Relaxed structures from a DFT study of Cu on Mo's site in MoTe2 (P63/mmc)

They can include metastable forms and reference structures, such as a clean host or a free molecule. Learned potentials proposed many of the starting structures, and made any amorphous part.

A periodic cell (CuMo17Te36, charge +2, net moment 1 μB), relaxed in r2SCAN+rVV10 with forces of up to 0.17 eV/Å left:
54
Lattice="10.6266 0 0 5.3133 9.2029 0 0 0 14.1809" pbc="T T T"
Te 5.356 1.006 1.587
Te 8.943 7.21 1.644
Te 12.372 7.224 1.596
Te 5.34 7.145 1.75
Te 3.545 4.1 1.762
Te 7.143 4.099 1.778
Te 10.69 4.209 1.817
Te 8.848 0.965 1.871
Te 1.778 1.053 2.062
Mo 3.844 2.036 3.54
Mo 6.917 1.994 3.542
Cu 10.177 2.377 3.547
Mo 5.323 5.107 3.542
Mo 8.873 5.29 3.546
Mo 12.501 5.355 3.544
Mo 7.218 7.985 3.54
Mo 14.072 7.99 3.542
Mo 10.671 8.248 3.542
Te 1.773 1.056 5.02
Te 8.839 0.962 5.219
Te 3.546 4.098 5.322
Te 7.14 4.097 5.309
Te 10.691 4.211 5.273
Te 5.342 7.145 5.333
Te 8.94 7.215 5.441
Te 5.353 1.006 5.497
Te 12.374 7.226 5.489
Te 3.531 2.039 8.837
Te 7.088 2.043 8.84
Te 10.627 2.04 8.832
Te 5.316 5.104 8.834
Te 8.852 5.109 8.839
Te 12.402 5.105 8.842
Te 7.081 8.181 8.835
Te 14.178 8.177 8.842
Te 10.628 8.181 8.859
Mo 1.769 1.024 10.632
Mo 5.315 1.036 10.633
Mo 8.865 1.028 10.631
Mo 3.551 4.086 10.632
Mo 7.087 4.09 10.633
Mo 10.63 4.084 10.63
Mo 5.322 7.15 10.631
Mo 8.851 7.159 10.633
Mo 12.414 7.155 10.631
Te 3.532 2.04 12.428
Te 7.09 2.043 12.426
Te 10.627 2.041 12.431
Te 5.315 5.104 12.429
Te 8.854 5.106 12.423
Te 12.401 5.104 12.421
Te 7.081 8.181 12.426
Te 10.631 8.177 12.405
Te 14.177 8.176 12.421

A periodic cell (CuMo17Te36, charge +1, net moment 2 μB), relaxed in r2SCAN+rVV10 with forces of up to 0.10 eV/Å left:
54
Lattice="10.6266 0 0 5.3133 9.2029 0 0 0 14.1809" pbc="T T T"
Te 5.3 0.948 1.576
Te 8.909 7.129 1.65
Te 12.334 7.157 1.611
Te 5.288 7.153 1.738
Te 1.856 0.945 1.762
Te 8.745 0.989 1.829
Te 3.465 4.06 1.768
Te 7.059 4.098 1.75
Te 10.599 4.014 2.006
Cu 10.637 1.614 3.441
Mo 3.73 1.962 3.513
Mo 6.839 2.027 3.514
Mo 5.269 5.1 3.524
Mo 14.015 8.032 3.518
Mo 7.175 8.056 3.502
Mo 10.64 8.182 3.532
Mo 8.739 5.263 3.573
Mo 12.415 5.316 3.551
Te 1.798 1.005 5.204
Te 8.8 1.039 5.162
Te 3.483 4.047 5.29
Te 7.031 4.086 5.326
Te 10.576 4.195 5.273
Te 5.294 7.167 5.293
Te 8.87 7.208 5.415
Te 5.308 0.958 5.461
Te 12.35 7.191 5.463
Te 3.547 2.046 8.82
Te 7.097 2.045 8.821
Te 10.635 2.042 8.814
Te 5.318 5.114 8.814
Te 8.862 5.107 8.813
Te 12.404 5.106 8.815
Te 7.088 8.18 8.821
Te 10.634 8.181 8.836
Te 14.181 8.184 8.817
Mo 1.779 1.026 10.616
Mo 5.326 1.033 10.614
Mo 8.873 1.027 10.615
Mo 3.553 4.096 10.611
Mo 7.093 4.097 10.611
Mo 10.636 4.089 10.609
Mo 5.324 7.159 10.613
Mo 8.862 7.152 10.611
Mo 12.417 7.154 10.611
Te 3.549 2.049 12.405
Te 7.095 2.049 12.406
Te 10.635 2.046 12.414
Te 5.319 5.112 12.409
Te 8.865 5.105 12.408
Te 12.401 5.106 12.408
Te 7.091 8.176 12.408
Te 10.635 8.175 12.391
Te 14.178 8.179 12.408

A periodic cell (CuMo17Te36, charge +1, net moment 2 μB), relaxed in r2SCAN+rVV10 with forces of up to 0.11 eV/Å left:
54
Lattice="10.6266 0 0 5.3133 9.2029 0 0 0 14.1809" pbc="T T T"
Te 5.34 0.951 1.607
Te 12.339 7.167 1.605
Te 1.852 0.884 1.747
Te 5.274 7.085 1.724
Te 8.907 7.118 1.651
Te 3.481 4.042 1.764
Te 7.095 4.045 1.792
Te 8.879 0.942 1.907
Te 10.639 4.093 1.879
Mo 3.707 1.939 3.49
Mo 5.273 5.065 3.537
Mo 7.134 7.985 3.474
Mo 10.634 8.174 3.53
Mo 6.908 1.945 3.555
Mo 8.819 5.239 3.573
Mo 12.441 5.303 3.558
Mo 14.039 7.946 3.553
Cu 10.091 2.351 3.679
Te 1.634 1.046 4.99
Te 8.759 0.898 5.278
Te 3.483 4.011 5.295
Te 7.069 4.053 5.319
Te 10.619 4.226 5.346
Te 5.31 7.107 5.319
Te 5.261 0.957 5.436
Te 8.843 7.217 5.404
Te 12.326 7.173 5.491
Te 3.538 2.04 8.843
Te 7.087 2.041 8.839
Te 10.633 2.04 8.832
Te 5.316 5.105 8.84
Te 8.854 5.111 8.839
Te 12.408 5.106 8.844
Te 7.083 8.182 8.841
Te 14.18 8.176 8.844
Te 10.627 8.182 8.858
Mo 1.774 1.023 10.639
Mo 5.319 1.033 10.638
Mo 8.867 1.028 10.63
Mo 3.552 4.087 10.638
Mo 7.091 4.088 10.634
Mo 10.633 4.088 10.628
Mo 5.324 7.153 10.636
Mo 8.853 7.157 10.636
Mo 12.412 7.155 10.634
Te 3.54 2.041 12.433
Te 7.096 2.042 12.43
Te 10.627 2.044 12.43
Te 5.32 5.104 12.432
Te 8.858 5.104 12.425
Te 12.4 5.104 12.425
Te 7.084 8.177 12.432
Te 10.631 8.175 12.411
Te 14.176 8.181 12.424

A periodic cell (CuMo17Te36, net moment 3 μB), relaxed in r2SCAN+rVV10 with forces of up to 0.12 eV/Å left:
54
Lattice="10.6266 0 0 5.3133 9.2029 0 0 0 14.1809" pbc="T T T"
Te 5.326 0.969 1.607
Te 12.36 7.19 1.618
Te 5.329 7.127 1.727
Te 8.909 7.188 1.653
Te 3.509 4.064 1.792
Te 7.105 4.08 1.756
Te 10.615 4.162 1.811
Te 1.79 0.971 1.877
Te 8.853 0.983 1.898
Mo 3.722 1.955 3.53
Mo 6.905 2.006 3.533
Cu 10.486 2.181 3.534
Mo 5.324 5.106 3.533
Mo 8.82 5.262 3.532
Mo 12.409 5.298 3.533
Mo 7.172 8.005 3.532
Mo 14.092 7.982 3.529
Mo 10.649 8.201 3.53
Te 1.789 0.968 5.183
Te 8.855 0.978 5.163
Te 3.51 4.062 5.274
Te 7.108 4.079 5.308
Te 10.623 4.166 5.263
Te 5.328 7.124 5.334
Te 8.909 7.186 5.405
Te 12.362 7.193 5.444
Te 5.321 0.968 5.455
Te 3.539 2.046 8.822
Te 7.087 2.049 8.825
Te 10.628 2.047 8.823
Te 5.312 5.11 8.821
Te 8.853 5.114 8.823
Te 12.398 5.111 8.821
Te 7.08 8.182 8.821
Te 10.626 8.187 8.835
Te 14.174 8.183 8.824
Mo 1.776 1.028 10.617
Mo 5.317 1.038 10.62
Mo 8.864 1.031 10.617
Mo 3.546 4.094 10.618
Mo 7.088 4.097 10.618
Mo 10.63 4.098 10.617
Mo 5.32 7.159 10.617
Mo 8.854 7.162 10.617
Mo 12.408 7.159 10.615
Te 3.537 2.047 12.416
Te 7.09 2.049 12.413
Te 10.628 2.047 12.411
Te 5.311 5.11 12.414
Te 8.852 5.112 12.412
Te 12.397 5.111 12.411
Te 7.081 8.182 12.412
Te 10.628 8.18 12.401
Te 14.172 8.181 12.408

A periodic cell (CuMo17Te36, net moment 3 μB), relaxed in r2SCAN+rVV10:
54
Lattice="10.6266 0 0 5.3133 9.2029 0 0 0 14.1809" pbc="T T T"
Te 5.323 0.955 1.599
Te 12.371 7.204 1.629
Te 7.055 4.086 1.732
Te 8.885 7.187 1.651
Te 3.503 4.06 1.79
Te 10.59 4.16 1.791
Te 5.308 7.165 1.77
Te 1.818 1.01 1.853
Te 8.808 1.053 1.877
Mo 3.744 1.942 3.545
Mo 6.867 2.035 3.544
Mo 5.313 5.106 3.533
Mo 8.767 5.244 3.502
Mo 12.381 5.29 3.499
Mo 14.052 8.07 3.547
Mo 10.64 8.181 3.53
Cu 10.637 1.268 3.626
Mo 7.203 8.064 3.55
Te 10.599 4.014 5.093
Te 1.892 0.957 5.307
Te 8.736 0.999 5.272
Te 3.485 4.071 5.264
Te 7.074 4.095 5.32
Te 5.308 7.147 5.32
Te 8.912 7.13 5.402
Te 12.346 7.145 5.423
Te 5.321 0.944 5.482
Te 3.544 2.05 8.835
Te 10.63 2.048 8.823
Te 7.089 2.05 8.836
Te 5.313 5.114 8.827
Te 8.86 5.108 8.831
Te 12.396 5.108 8.829
Te 7.086 8.177 8.832
Te 10.629 8.18 8.847
Te 14.173 8.182 8.828
Mo 1.774 1.027 10.623
Mo 5.319 1.032 10.629
Mo 8.868 1.028 10.623
Mo 3.547 4.097 10.627
Mo 7.088 4.1 10.627
Mo 10.632 4.091 10.627
Mo 5.318 7.16 10.625
Mo 8.858 7.155 10.627
Mo 12.411 7.156 10.626
Te 3.54 2.047 12.42
Te 7.094 2.047 12.418
Te 10.629 2.044 12.423
Te 5.313 5.116 12.424
Te 8.858 5.109 12.423
Te 12.398 5.109 12.423
Te 7.084 8.181 12.418
Te 10.632 8.177 12.409
Te 14.175 8.184 12.419

A periodic cell (CuMo17Te36, charge -1, net moment 2 μB), relaxed in r2SCAN+rVV10 with forces of up to 0.17 eV/Å left:
54
Lattice="10.6266 0 0 5.3133 9.2029 0 0 0 14.1809" pbc="T T T"
Te 5.277 0.935 1.533
Te 1.886 0.932 1.723
Te 5.267 7.111 1.723
Te 8.887 7.112 1.686
Te 12.296 7.115 1.689
Te 8.665 0.971 1.764
Te 3.414 4.068 1.82
Te 7.089 4.09 1.805
Te 10.565 3.911 2.052
Cu 10.579 1.356 3.345
Mo 3.75 1.934 3.509
Mo 6.775 1.971 3.51
Mo 5.257 5.093 3.538
Mo 7.124 8.072 3.488
Mo 14.043 8.075 3.505
Mo 10.594 8.234 3.55
Mo 8.812 5.273 3.621
Mo 12.319 5.262 3.62
Te 1.741 1.056 5.147
Te 8.804 1.093 5.144
Te 3.465 4.045 5.298
Te 7.046 4.065 5.308
Te 5.273 7.15 5.293
Te 12.352 7.24 5.425
Te 8.817 7.255 5.408
Te 5.282 0.969 5.506
Te 10.553 4.278 5.477
Te 3.535 2.058 8.828
Te 7.089 2.06 8.831
Te 10.628 2.057 8.825
Te 5.312 5.127 8.818
Te 8.851 5.125 8.817
Te 12.399 5.123 8.811
Te 7.078 8.195 8.828
Te 10.623 8.191 8.84
Te 14.176 8.199 8.825
Mo 1.773 1.038 10.626
Mo 5.315 1.044 10.622
Mo 8.863 1.039 10.625
Mo 3.544 4.109 10.618
Mo 7.088 4.112 10.622
Mo 10.629 4.112 10.613
Mo 5.315 7.171 10.623
Mo 8.85 7.163 10.621
Mo 12.41 7.166 10.616
Te 3.541 2.063 12.415
Te 7.087 2.062 12.415
Te 10.627 2.063 12.422
Te 5.311 5.122 12.42
Te 8.86 5.117 12.422
Te 12.394 5.12 12.417
Te 7.083 8.188 12.419
Te 10.628 8.184 12.4
Te 14.168 8.191 12.418

A periodic cell (CuMo17Te36, charge -2, net moment 1 μB), relaxed in r2SCAN+rVV10 with forces of up to 0.12 eV/Å left:
54
Lattice="10.6266 0 0 5.3133 9.2029 0 0 0 14.1809" pbc="T T T"
Te 1.955 0.931 1.634
Te 5.34 0.978 1.565
Te 12.335 7.146 1.649
Te 8.715 1.001 1.731
Te 5.299 7.148 1.73
Te 8.934 7.103 1.716
Te 3.426 4.091 1.837
Te 7.085 4.141 1.77
Te 10.613 3.924 2.039
Cu 10.669 1.307 3.28
Mo 3.747 1.932 3.501
Mo 6.875 2.065 3.518
Mo 5.292 5.124 3.536
Mo 7.172 8.125 3.469
Mo 14.05 8.109 3.489
Mo 10.677 8.239 3.537
Mo 8.803 5.204 3.625
Mo 12.299 5.327 3.605
Te 1.752 1.087 5.138
Te 8.898 1.154 5.116
Te 3.458 4.065 5.254
Te 7.033 4.116 5.349
Te 5.308 7.205 5.267
Te 8.859 7.256 5.37
Te 12.396 7.278 5.437
Te 5.338 0.999 5.459
Te 10.578 4.272 5.497
Te 3.531 2.055 8.835
Te 7.084 2.057 8.839
Te 10.623 2.055 8.834
Te 5.3 5.126 8.829
Te 8.84 5.125 8.819
Te 12.393 5.121 8.821
Te 7.072 8.192 8.836
Te 10.617 8.188 8.845
Te 14.172 8.196 8.835
Mo 1.77 1.033 10.637
Mo 5.31 1.041 10.631
Mo 8.858 1.036 10.635
Mo 3.535 4.106 10.632
Mo 7.078 4.111 10.632
Mo 10.619 4.112 10.62
Mo 5.309 7.168 10.636
Mo 8.842 7.16 10.631
Mo 12.403 7.163 10.627
Te 3.539 2.06 12.428
Te 7.083 2.061 12.423
Te 10.622 2.062 12.43
Te 5.301 5.12 12.436
Te 8.852 5.114 12.433
Te 12.383 5.117 12.431
Te 7.08 8.183 12.431
Te 10.62 8.182 12.413
Te 14.162 8.19 12.43

A periodic cell (CuMo17Te36, charge -2, net moment 1 μB), relaxed in r2SCAN+rVV10:
54
Lattice="10.6266 0 0 5.3133 9.2029 0 0 0 14.1809" pbc="T T T"
Te 5.286 0.971 1.644
Te 12.376 7.218 1.595
Te 10.622 4.276 1.662
Te 8.848 7.241 1.71
Te 8.831 0.927 1.778
Te 3.465 3.986 1.84
Te 7.077 4.068 1.754
Te 5.34 7.099 1.761
Te 1.647 1.032 1.968
Cu 9.894 2.534 3.369
Mo 6.956 1.956 3.509
Mo 5.302 5.071 3.541
Mo 8.85 5.232 3.487
Mo 12.382 5.344 3.511
Mo 14.108 7.987 3.533
Mo 10.681 8.199 3.539
Mo 3.658 1.835 3.586
Mo 7.111 8.067 3.599
Te 8.976 0.985 5.159
Te 3.458 4.015 5.248
Te 10.644 4.107 5.203
Te 7.115 4.056 5.271
Te 1.847 0.884 5.435
Te 5.379 0.959 5.446
Te 5.309 7.075 5.355
Te 8.914 7.135 5.378
Te 12.384 7.199 5.457
Te 3.543 2.033 8.817
Te 7.093 2.038 8.829
Te 10.63 2.04 8.828
Te 5.312 5.092 8.822
Te 8.855 5.1 8.83
Te 12.398 5.101 8.825
Te 7.082 8.163 8.812
Te 10.625 8.174 8.84
Te 14.18 8.177 8.831
Mo 1.779 1.006 10.613
Mo 5.319 1.026 10.627
Mo 8.866 1.022 10.628
Mo 3.543 4.079 10.625
Mo 7.084 4.082 10.626
Mo 10.632 4.091 10.631
Mo 5.324 7.142 10.625
Mo 12.408 7.149 10.622
Mo 8.847 7.153 10.623
Te 3.533 2.029 12.426
Te 7.091 2.037 12.427
Te 10.637 2.036 12.423
Te 5.309 5.096 12.429
Te 8.849 5.109 12.423
Te 12.403 5.104 12.421
Te 7.082 8.177 12.427
Te 10.625 8.17 12.409
Te 14.179 8.171 12.414

A periodic cell (CuMo17Te36, charge -3, net moment 2 μB), relaxed in r2SCAN+rVV10:
54
Lattice="10.6266 0 0 5.3133 9.2029 0 0 0 14.1809" pbc="T T T"
Te 1.881 0.87 1.605
Te 5.395 0.936 1.655
Te 5.308 7.047 1.736
Te 8.92 7.094 1.73
Te 12.393 7.154 1.655
Te 7.132 4.027 1.827
Te 8.961 0.942 1.92
Te 3.471 3.995 1.85
Te 10.669 4.04 1.885
Mo 3.673 1.815 3.501
Mo 7.105 8.061 3.472
Mo 6.969 1.926 3.594
Mo 5.32 5.048 3.558
Mo 8.877 5.179 3.615
Mo 12.378 5.3 3.587
Mo 14.106 7.964 3.569
Mo 10.692 8.175 3.556
Cu 9.926 2.468 3.759
Te 1.584 1.08 5.042
Te 3.479 3.964 5.256
Te 7.091 4.041 5.346
Te 5.35 7.088 5.33
Te 5.283 0.946 5.448
Te 8.793 0.884 5.373
Te 8.838 7.222 5.364
Te 10.639 4.247 5.472
Te 12.386 7.176 5.492
Te 3.534 2.029 8.846
Te 7.088 2.032 8.846
Te 8.854 5.109 8.842
Te 12.405 5.101 8.845
Te 7.083 8.178 8.845
Te 10.635 2.034 8.861
Te 5.314 5.098 8.86
Te 10.624 8.172 8.873
Te 14.178 8.172 8.851
Mo 8.85 1.01 10.647
Mo 10.631 4.103 10.646
Mo 1.792 0.999 10.663
Mo 5.317 1.033 10.656
Mo 3.539 4.071 10.65
Mo 7.103 4.073 10.65
Mo 8.839 7.143 10.653
Mo 12.417 7.141 10.65
Mo 5.327 7.157 10.653
Te 10.629 2.038 12.44
Te 5.318 5.093 12.443
Te 10.629 8.165 12.431
Te 3.543 2.034 12.47
Te 7.098 2.032 12.46
Te 8.859 5.097 12.457
Te 12.399 5.096 12.454
Te 7.088 8.162 12.474
Te 14.176 8.175 12.452

A periodic cell (CuMo17Te36, charge -3, net moment 2 μB), relaxed in r2SCAN+rVV10:
54
Lattice="10.6266 0 0 5.3133 9.2029 0 0 0 14.1809" pbc="T T T"
Te 12.451 7.214 1.644
Te 5.364 0.977 1.675
Te 10.7 4.245 1.709
Te 8.912 7.238 1.742
Te 8.905 0.933 1.781
Te 7.16 4.07 1.798
Te 5.398 7.106 1.787
Te 3.536 3.999 1.864
Te 1.725 1.044 1.953
Mo 7.027 1.944 3.542
Cu 9.826 2.585 3.455
Mo 8.936 5.247 3.531
Mo 12.442 5.335 3.547
Mo 3.719 1.843 3.599
Mo 5.371 5.079 3.567
Mo 14.178 8.004 3.562
Mo 7.164 8.089 3.614
Mo 10.738 8.206 3.567
Te 9.001 0.968 5.247
Te 3.529 4.02 5.274
Te 7.186 4.061 5.295
Te 10.715 4.127 5.29
Te 1.889 0.927 5.439
Te 5.375 7.084 5.38
Te 8.961 7.16 5.401
Te 5.431 0.97 5.464
Te 12.453 7.194 5.472
Te 7.089 8.176 8.846
Te 3.549 2.042 8.851
Te 7.097 2.043 8.859
Te 10.635 2.049 8.871
Te 5.318 5.104 8.868
Te 8.861 5.11 8.855
Te 12.402 5.106 8.855
Te 10.632 8.181 8.881
Te 14.182 8.186 8.858
Mo 1.798 1.01 10.654
Mo 5.323 1.042 10.666
Mo 8.856 1.022 10.663
Mo 3.541 4.08 10.664
Mo 7.104 4.084 10.663
Mo 10.633 4.115 10.668
Mo 12.422 7.15 10.659
Mo 5.329 7.165 10.662
Mo 8.847 7.153 10.66
Te 10.633 8.174 12.439
Te 3.54 2.036 12.477
Te 7.099 2.042 12.474
Te 10.641 2.045 12.451
Te 5.318 5.105 12.456
Te 8.856 5.117 12.473
Te 12.407 5.11 12.467
Te 7.09 8.185 12.473
Te 14.183 8.182 12.458

A periodic cell (CuMo17Te36, charge -4, net moment 1 μB), relaxed in r2SCAN+rVV10:
54
Lattice="10.6266 0 0 5.3133 9.2029 0 0 0 14.1809" pbc="T T T"
Te 1.994 0.957 1.625
Te 5.374 0.988 1.571
Te 8.732 0.985 1.658
Te 5.364 7.136 1.715
Te 8.973 7.121 1.712
Te 12.393 7.132 1.661
Te 3.502 4.081 1.829
Te 7.164 4.125 1.775
Te 10.662 3.914 2.015
Cu 10.68 1.092 3.275
Mo 3.784 1.93 3.515
Mo 6.924 2.027 3.512
Mo 5.355 5.121 3.528
Mo 7.214 8.138 3.463
Mo 14.123 8.104 3.476
Mo 10.709 8.238 3.525
Mo 8.908 5.229 3.6
Mo 12.374 5.287 3.594
Te 8.923 1.131 5.129
Te 1.803 1.103 5.15
Te 3.538 4.068 5.264
Te 7.123 4.105 5.311
Te 5.367 7.195 5.266
Te 5.387 0.999 5.448
Te 8.904 7.255 5.352
Te 12.452 7.261 5.4
Te 10.649 4.239 5.468
Te 3.543 2.055 8.809
Te 7.1 2.054 8.809
Te 10.633 2.053 8.841
Te 5.317 5.123 8.837
Te 8.858 5.126 8.794
Te 12.403 5.117 8.79
Te 7.088 8.191 8.803
Te 10.633 8.186 8.845
Te 14.177 8.195 8.808
Mo 1.807 1.016 10.621
Mo 8.837 1.021 10.623
Mo 5.327 1.056 10.617
Mo 3.523 4.099 10.618
Mo 7.119 4.095 10.619
Mo 10.633 4.139 10.608
Mo 12.426 7.14 10.614
Mo 5.324 7.193 10.62
Mo 8.84 7.15 10.616
Te 3.55 2.055 12.425
Te 7.093 2.055 12.43
Te 10.633 2.058 12.397
Te 5.318 5.119 12.403
Te 8.865 5.117 12.432
Te 12.393 5.112 12.435
Te 7.097 8.184 12.434
Te 10.633 8.181 12.389
Te 14.169 8.188 12.428

A periodic cell (CuMo17Te36, charge -4, net moment 1 μB), relaxed in r2SCAN+rVV10 with forces of up to 0.13 eV/Å left:
54
Lattice="10.6266 0 0 5.3133 9.2029 0 0 0 14.1809" pbc="T T T"
Te 1.962 0.9 1.569
Te 12.447 7.199 1.628
Te 5.477 0.978 1.659
Te 5.361 7.125 1.745
Te 8.996 7.087 1.724
Te 3.534 4.05 1.809
Te 7.175 4.067 1.805
Te 10.742 4.025 1.918
Te 9.035 0.991 1.956
Mo 3.728 1.881 3.464
Mo 5.369 5.096 3.538
Mo 7.22 8.106 3.452
Mo 10.755 8.191 3.542
Mo 7.035 2.005 3.599
Mo 8.909 5.167 3.617
Mo 12.424 5.339 3.551
Mo 14.111 8.007 3.564
Cu 10.016 2.446 3.822
Te 1.63 1.121 4.998
Te 3.525 4.009 5.225
Te 5.41 7.156 5.298
Te 8.904 7.236 5.344
Te 8.774 0.886 5.444
Te 5.32 0.99 5.412
Te 7.112 4.099 5.364
Te 10.7 4.277 5.464
Te 12.422 7.186 5.489
Te 3.538 2.028 8.811
Te 7.09 2.031 8.817
Te 10.642 2.033 8.847
Te 5.32 5.103 8.838
Te 8.864 5.112 8.805
Te 12.412 5.105 8.819
Te 7.094 8.177 8.816
Te 14.182 8.171 8.814
Te 10.631 8.174 8.856
Mo 1.81 0.998 10.64
Mo 5.314 1.043 10.632
Mo 8.846 1.002 10.62
Mo 3.541 4.063 10.625
Mo 7.118 4.075 10.623
Mo 10.636 4.112 10.62
Mo 8.844 7.136 10.629
Mo 12.43 7.144 10.627
Mo 5.333 7.169 10.625
Te 7.102 2.036 12.432
Te 10.634 2.038 12.408
Te 5.324 5.099 12.41
Te 8.866 5.097 12.438
Te 12.407 5.098 12.433
Te 7.097 8.162 12.449
Te 10.635 8.17 12.406
Te 14.183 8.179 12.432
Te 3.548 2.038 12.453

A periodic cell (CuMo17Te36, charge -1, net moment 2 μB), relaxed in r2SCAN+rVV10:
54
Lattice="10.6266 0 0 5.3133 9.2029 0 0 0 14.1809" pbc="T T T"
Te 5.338 0.962 1.557
Te 12.366 7.196 1.636
Te 8.919 7.174 1.68
Te 1.881 0.997 1.818
Te 3.474 4.067 1.827
Te 7.082 4.098 1.774
Te 5.323 7.151 1.778
Te 8.776 1.039 1.859
Te 10.609 4.085 1.892
Cu 10.651 0.997 3.541
Mo 3.792 1.927 3.544
Mo 6.827 2.011 3.545
Mo 5.306 5.101 3.545
Mo 8.822 5.249 3.548
Mo 12.347 5.323 3.55
Mo 7.213 8.082 3.544
Mo 14.044 8.058 3.546
Mo 10.667 8.224 3.545
Te 8.781 1.044 5.228
Te 10.611 4.105 5.221
Te 1.876 0.999 5.27
Te 3.476 4.067 5.265
Te 7.082 4.098 5.317
Te 5.323 7.152 5.313
Te 8.918 7.18 5.411
Te 5.335 0.963 5.53
Te 12.368 7.205 5.456
Te 3.537 2.047 8.842
Te 7.089 2.049 8.846
Te 10.627 2.044 8.835
Te 5.307 5.111 8.832
Te 8.853 5.107 8.836
Te 12.392 5.108 8.834
Te 7.079 8.175 8.838
Te 14.173 8.182 8.836
Te 10.623 8.178 8.856
Mo 1.771 1.022 10.635
Mo 5.316 1.033 10.637
Mo 8.864 1.025 10.635
Mo 3.541 4.096 10.635
Mo 7.082 4.099 10.636
Mo 10.626 4.093 10.635
Mo 5.314 7.155 10.635
Mo 8.85 7.152 10.636
Mo 12.408 7.154 10.633
Te 3.537 2.047 12.43
Te 7.09 2.049 12.427
Te 10.626 2.045 12.435
Te 5.306 5.111 12.438
Te 8.853 5.107 12.436
Te 12.392 5.107 12.434
Te 7.08 8.176 12.431
Te 10.626 8.175 12.415
Te 14.172 8.181 12.431

A periodic cell (CuMo17Te36, charge -2, net moment 1 μB), relaxed in r2SCAN+rVV10 with forces of up to 0.16 eV/Å left:
54
Lattice="10.6266 0 0 5.3133 9.2029 0 0 0 14.1809" pbc="T T T"
Te 5.339 0.979 1.583
Te 12.379 7.22 1.638
Te 8.9 7.216 1.682
Te 1.815 0.984 1.821
Te 3.468 4.057 1.831
Te 7.105 4.093 1.782
Te 10.6 4.176 1.769
Te 5.325 7.135 1.757
Te 8.873 1.043 1.907
Mo 3.749 1.903 3.543
Mo 6.869 1.993 3.542
Mo 5.313 5.108 3.543
Mo 8.849 5.283 3.536
Mo 12.339 5.327 3.536
Mo 14.088 8.038 3.545
Mo 7.163 8.071 3.547
Mo 10.674 8.251 3.542
Cu 10.645 1.915 3.553
Te 8.863 1.037 5.182
Te 3.464 4.057 5.25
Te 1.819 0.979 5.269
Te 7.11 4.096 5.3
Te 10.6 4.158 5.292
Te 5.324 7.133 5.335
Te 8.904 7.207 5.401
Te 12.375 7.212 5.445
Te 5.338 0.979 5.501
Te 3.538 2.049 8.833
Te 7.09 2.052 8.838
Te 10.63 2.054 8.836
Te 5.307 5.109 8.83
Te 8.855 5.114 8.826
Te 12.393 5.113 8.826
Te 7.079 8.18 8.832
Te 14.176 8.187 8.835
Te 10.621 8.181 8.854
Mo 1.779 1.025 10.63
Mo 5.316 1.038 10.634
Mo 8.863 1.031 10.631
Mo 3.538 4.094 10.632
Mo 7.086 4.1 10.631
Mo 10.627 4.109 10.634
Mo 5.316 7.156 10.633
Mo 8.845 7.153 10.632
Mo 12.41 7.157 10.63
Te 3.538 2.048 12.433
Te 7.093 2.051 12.428
Te 10.629 2.051 12.427
Te 5.307 5.11 12.434
Te 8.851 5.113 12.439
Te 12.395 5.115 12.437
Te 7.08 8.182 12.431
Te 10.624 8.176 12.412
Te 14.175 8.185 12.425

A periodic cell (CuMo17Te36, net moment 3 μB), relaxed in r2SCAN+rVV10 with forces of up to 0.20 eV/Å left:
54
Lattice="10.6266 0 0 5.3133 9.2029 0 0 0 14.1809" pbc="T T T"
Te 5.337 0.965 1.615
Te 12.361 7.175 1.646
Te 7.067 4.11 1.744
Te 8.919 7.154 1.668
Te 1.875 0.983 1.81
Te 8.781 1.033 1.845
Te 3.501 4.081 1.81
Te 5.32 7.176 1.778
Te 10.598 4.091 1.889
Cu 10.651 1.032 3.541
Mo 3.743 1.957 3.544
Mo 6.892 2.066 3.545
Mo 5.324 5.123 3.545
Mo 8.775 5.233 3.547
Mo 12.371 5.288 3.548
Mo 7.239 8.062 3.545
Mo 14.041 8.072 3.545
Mo 10.652 8.182 3.545
Te 8.784 1.04 5.241
Te 10.6 4.103 5.216
Te 1.87 0.985 5.277
Te 3.502 4.08 5.281
Te 7.067 4.109 5.346
Te 5.32 7.175 5.313
Te 8.92 7.155 5.424
Te 12.365 7.181 5.446
Te 5.334 0.964 5.472
Te 3.538 2.046 8.844
Te 7.086 2.047 8.846
Te 10.626 2.042 8.836
Te 5.308 5.113 8.837
Te 8.853 5.106 8.84
Te 12.392 5.106 8.836
Te 7.081 8.177 8.842
Te 14.17 8.18 8.838
Te 10.625 8.179 8.856
Mo 1.771 1.024 10.636
Mo 5.315 1.031 10.637
Mo 8.863 1.024 10.635
Mo 3.541 4.095 10.636
Mo 7.083 4.098 10.637
Mo 10.627 4.089 10.635
Mo 5.314 7.158 10.635
Mo 8.853 7.153 10.636
Mo 12.406 7.152 10.634
Te 3.538 2.046 12.429
Te 7.088 2.046 12.426
Te 10.625 2.042 12.433
Te 5.307 5.113 12.434
Te 8.854 5.106 12.433
Te 12.392 5.105 12.433
Te 7.081 8.177 12.429
Te 10.627 8.175 12.415
Te 14.169 8.179 12.43
